DFT results

Calculations on rhombohedral GeS (R3m, rhombohedral) with HSE06@PBE yield a calculated smallest direct gap of 0.324 eV. When GeS (Pnma) is measured, the smallest direct gap is 1.6 eV (single crystal, room-temperature absorption).

With PBE+D3, we obtain for theta-Al2O3 a calculated smallest direct gap of 4.846 eV. When Al2O3 (α, R-3c) is measured, the band gap is 8.8 eV (direct).

Calculations on a (010)-oriented M'-YTaO4 surface (film 16.3 angstroms in thickness) with DFT (PBEsol) yield a calculated smallest direct gap of 4.174 eV. In experiments on bulk YTaO4 (C2/c), the band gap is 5.0 eV (transmittance).

With HSE06@PBE, we obtain for SnPtS4 (C2/m) a calculated smallest direct gap of 1.853 eV.

Calculations on a (100)-oriented monoclinic AlNbO4 surface (film 11.6 angstroms in thickness) with HSE06@PBE yield a calculated smallest direct gap of 5.448 eV.

With hybrid DFT (HSE06), we obtain for a (11-20)-oriented trigonal ordered Si0.5Ge0.25Sn0.25 surface (P3m1, trigonal) (6.2 Å film with H-terminated surfaces) a calculated smallest direct gap of 3.053 eV.

With GLLB-SC, we obtain for MgCd2ZnTe4 (Cm) a calculated smallest direct gap of 1.892 eV.

Calculations on an ultrathin sheet of trigonal ordered In0.5Ga0.5S0.5Se0.5 (P-3m1, trigonal) (2 layers thick) with r²SCAN+rVV10 yield a calculated smallest direct gap of 1.666 eV.

With DFT (r2SCAN), we obtain for PbSeO3 (P21/m) a calculated smallest direct gap of 3.308 eV. In the lab, it shows a band gap of 3.17 eV.

Calculations on ilmenite-type LiNbO3 (R-3, rhombohedral) with vdW-DF yield a calculated smallest direct gap of 3.966 eV. When LiNbO3 (R3c) is measured, the smallest direct gap is 4.12 eV (optical absorption).

Calculations on a (11-20)-oriented rhombohedral MgGeN2 surface (R3m, rhombohedral) (film 9.6 angstroms in thickness) with HSE06@PBE yield a calculated smallest direct gap of 1.932 eV. In experiments on MgGeN2 (Pna21), the band gap is 4.28 eV (film, optical transmittance).

With hybrid DFT (HSE06), we obtain for rhombohedral CdInAlO4 (R3m, rhombohedral) a calculated smallest direct gap of 2.505 eV.